| Compound | Symmetry | Case | Method | Remark | Result | lab value |
|---|---|---|---|---|---|---|
| TiVO4 | Cmmm | -1% uniaxial strain along [001] | SevenNet-l3i5 (machine-learned potential) | - | volume 10.5 Å³/atom | - |
| CrTaN$_{2}$ | No. 174 | - | PET-OMat-S (machine-learned potential) | - | shear modulus (Hill average) 103.2 GPa; Young's modulus (Hill average) 275.0 GPa; elastic constant C11 394.8 GPa; elastic constant C12 237.5 GPa; elastic constant C13 178.0 GPa; elastic constant C33 496.7 GPa | - |
| ordered Ga$_{0.5}$Al$_{0.5}$P | No. 8 | +1.2% strain applied along the [010] axis | mBJ | - | hole mass (harmonic mean over directions) 0.446 m_e | - |
| In2GaAlSb4 | P-4m2 | - | MACE-MPA-0 (machine-learned potential) | - | elastic constant C44 28.26 GPa; Poisson's ratio (Hill average) 0.303; Vickers hardness (empirical estimate) 3.111 GPa; longitudinal speed of sound in a polycrystal 3.763 km/s; transverse speed of sound in a polycrystal 2.002 km/s; elastic Debye temperature 207.9 K | - |
| ordered Hf$_{0.5}$Ti$_{0.5}$B$_{2}$ | No. 191 | +1.2% strain applied along the [0001] axis | DFT-PBEsol | - | lowest optical phonon at the zone centre (negative if imaginary) 223.5 cm⁻¹ | - |
| MnWO4 | P2/c | spins alternating (100) planes | DFT-HSE06 | - | net moment 0.00 μB/atom | - |
| GaSBr | No. 59 | cell parameters taken from CrSBr | DFT-PBE | - | mean electron mass 0.65 m_e | - |
| ordered Sn$_{0.5}$Si$_{0.5}$O$_{2}$ | No. 166 | - | rigid-ion Morse (force field) | - | volume 22.5 Å³/atom | - |
| SnGeSSe3 | Pm | +0.8% biaxial strain in the (001) plane | PBE+D3(BJ) | - | volume 23.1 Å³/atom | - |
| TiSiC$_{2}$ | No. 160 | -1.6% strain applied along the [0001] axis | r²SCAN+D3(BJ)-ATM | without LO-TO splitting | top optical phonon 793 cm-1 | - |
| bismuth oxide (Bi$_{2}$O$_{3}$) | No. 167 | - | DFT-PBE | - | calculated band gap 2.20 eV | Bi2O3 (P21/c): band gap 2.8 eV (approximate) |
| rubidium sulfide (Rb$_{2}$S) | No. 62 | - | DFT-PBEsol | - | volume 34.1 Å³/atom | Rb2S (Fm-3m): volume 37.31 Å³/atom (diffraction) |
| K2BaGeO4 | I-4 | - | DFT-PBEsol | - | bulk modulus 40 GPa | - |
| GeBiSbTe4 | R3m | +2% biaxial strain in the (0001) plane | DFT-PBEsol | - | energy relative to the unstrained cell 4.998 meV/atom; mean in-plane stress, positive in tension 1.216 GPa | - |
| Hf2TiMoSi4 | Pmm2 | - | MACE-MPA-0 (machine-learned potential) | without LO-TO splitting | top optical phonon 326 cm-1 | - |
| Co2Ni2As3P | Pmm2 | at 20 GPa | rev-vdW-DF2 | - | density of states within about 0.2 eV of the Fermi level 0.539 states/eV per atom | - |
| ordered In$_{0.5}$Al$_{0.5}$N | No. 122 | +2.4% (001) biaxial strain | MACE-MPA-0+D3(BJ) (machine-learned potential) | - | energy relative to the unstrained cell 7.155 meV/atom; mean in-plane stress, positive in tension 3.651 GPa | - |
| Ta4S3Se5 | Pm | +1% biaxial strain in the (001) plane | PBE+D3(BJ) | - | volume 21.0 Å³/atom | - |
| Cu3Sn4O12 | Im-3 | - | DFT-r2SCAN | - | net moment 0.05 μB/atom | - |
| Sn$_{2}$Mn$_{3}$Mo$_{3}$ | No. 6 | - | MACE-MPA-0 (machine-learned potential) | - | bulk modulus 113 GPa | - |
| AlIn$_{2}$ScO$_{6}$ | No. 146 | +1.2% (0001) biaxial strain | MACE-MPA-0+D3(BJ) (machine-learned potential) | - | energy relative to the unstrained cell 3.661 meV/atom; mean in-plane stress, positive in tension 4.213 GPa | - |
| GeSi$_{5}$ | No. 119 | -1% (110) biaxial strain | DFT-PBE | - | calculated band gap 0.46 eV | - |
| InBNAs | No. 187 | - | PBE+D3(BJ) | doubtful | mean electronic relative permittivity 12.38; long-wavelength refractive index (mean over directions) 3.518 | - |
| AlB$_{4}$N$_{3}$As$_{2}$ | No. 8 | cell parameters taken from AlB$_{4}$N$_{3}$P$_{2}$ | DFT-PBE | - | density of states within about 0.2 eV of the Fermi level 0.173 states/eV per atom | - |